Computed values

r2SCAN meta-GGA run on Mo3Al2C (P4132) finished: modulus of rigidity = 90.5 GPa, Young's modulus = 240 GPa, Poisson ratio = 0.33, mass density = 7.30 g/cm³, bulk modulus −V(∂P/∂V) = 232 GPa, elastic anisotropy index Aᵁ = 0.44; vs measured: bulk modulus 221.5 GPa (293 K, synchrotron powder XRD in a diamond anvil cell)
r2SCAN meta-GGA run on TaZrScO6 (P4_2nm, No. 102) finished: modulus of rigidity = 102 GPa, Young's modulus = 263 GPa, Poisson ratio = 0.29, mass density = 6.26 g/cm³, bulk modulus −V(∂P/∂V) = 211 GPa, elastic anisotropy index Aᵁ = 1.6